Simulation summary

alpha-GeTe [R3m], -0.5% biaxial strain in the (0001) plane; DFT (r2SCAN); volume per atom 27.9 Å³/atom; vs measured: unstrained GeTe (Fm-3m): volume = 27.27 Å³/atom (diffraction)
hexagonal YPdSn [P-62m, hexagonal]; SevenNet-l3i5 (machine-learned potential); formation energy from the elements -0.95 eV/atom
monoclinic Na4HCl2Br [P2/m, monoclinic]; PBEsol0; calculated lowest direct bandgap 5.547 eV
tetragonal Sn2GeSi5 [P-42m, tetragonal], +4.5% uniaxial strain parallel to [110]; DFT (PBEsol); strain energy per atom 14.94 meV atom⁻¹; tension-positive uniaxial stress 4.389 GPa